Simulation summary

MgCd2S3 [P-3m1, #164], +3% biaxial strain in the (0001) plane by r2SCAN meta-GGA -> theoretical minimum vertical band gap 1.985 eV
In4As2NP [Cm, #8] by DFT (PBEsol) -> E_f -0.01 eV/atom
VCu3Zn2 [P4/mmm, #123] by DFT (PBEsol) -> atomic volume 12.2 A^3/atom
SrCaNBr [P-3m1, #164] by DFT-LDA -> theoretical energy gap 2.00 eV
HgBe3S3Se [R3m, #160] by HSE06 hybrid DFT -> lowest optical-branch frequency at the BZ center (negative for an imaginary mode) 40.44 cm-1
Pb3ZnSe4 [I-42m, #121] by DFT (PBEsol) -> hole effective mass (harmonic mean over directions) 0.506 m_e
NbGe2 [I4/mmm, #139] by SCAN -> atomic volume 16.0 A^3/atom
MgLu2Zn [P4/mmm, #123], on the lattice of MgLa2Zn by DFT (PBEsol) -> nearest-neighbor distance averaged over all atoms 3.225 Å, avg. NN distance at the Lu site (13 neighbors) 3.447 Å
L12 ZrPt3 by r2SCAN meta-GGA -> electronic DOS in a window of about ±0.4 eV centered on the Fermi energy 0.275 states/eV per atom, isotropic shear modulus μ (Hill approximation) 112.1 GPa, E_VRH 291.6 GPa, elastic stiffness c11 363.8 GPa, elastic stiffness c12 182.7 GPa, elastic stiffness c44 129.4 GPa
LaCoP [I41md, #109], -0.8% biaxial strain in the (001) plane by HSE06 hybrid DFT (remark: without LO-TO splitting) -> highest Γ-point phonon frequency 316 cm-1
BaNb2O6 [Pbam, #55] by HSE06 hybrid DFT -> theoretical energy gap 4.13 eV [experimental value: BaNb2O6 (C2221): band gap = 3.84 eV (powder, diffuse reflectance)]
SnSi7 [R3, #146], +3% biaxial strain in the (0001) plane by r2SCAN meta-GGA -> theoretical energy gap 0.00 eV
CsCl-type PdLi [Pm-3m, #221] by BEEF-vdW -> theoretical energy gap 0.00 eV
NiAlP [F-43m, #216] by HISS (remark: without LO-TO splitting) -> highest Γ-point phonon frequency 320 cm-1
Zr3MoCu2 [P4/mmm, #123] by DFT (PBEsol) -> B_0 135 GPa
In2BAlAs4 [R3m, #160] by r²SCAN+D3(BJ)-ATM -> electronic DOS in a window of about ±0.2 eV centered on the Fermi energy 0.035 states/eV per atom
ScInAl2N4 [P-4m2] by PET-OMat-S+D3(BJ) (machine-learned potential) -> E_f -1.14 eV/atom
SrZrSO6 [P312, #149] by MACE-MPA-0 (machine-learned potential) (remark: without LO-TO splitting) -> highest Γ-point phonon frequency 712 cm-1
Pt4Ag [C2/m, #12] by PET-OMat-S (machine-learned potential) -> max. Γ phonon freq. (computed cell) 203.5 cm-1
Sc3CPb [Pm-3m, #221] by PET-OMAD-S (machine-learned potential) (remark: without LO-TO splitting) -> highest Γ-point phonon frequency 490 cm-1
Nb2O2IBr3 [P1, #1], +1% uniaxial strain along [010] by CHGNet 0.3.0+D3(BJ) (machine-learned potential) -> energy difference ΔE with respect to the unstrained lattice 0.506 meV atom⁻¹, tension-positive uniaxial stress 0.369 GPa
Rh3AsP [I212121, #24] by SCAN (remark: doubtful: it includes the strain energy of another functional's geometry) -> E_f -0.64 eV/atom
SrCa4CdTe6 [C2/m, #12] by DFT (PBEsol) -> B_0 41 GPa
Sr2Ga3Al [P-6m2, #187] by r²SCAN+SOC -> E_f -0.54 eV/atom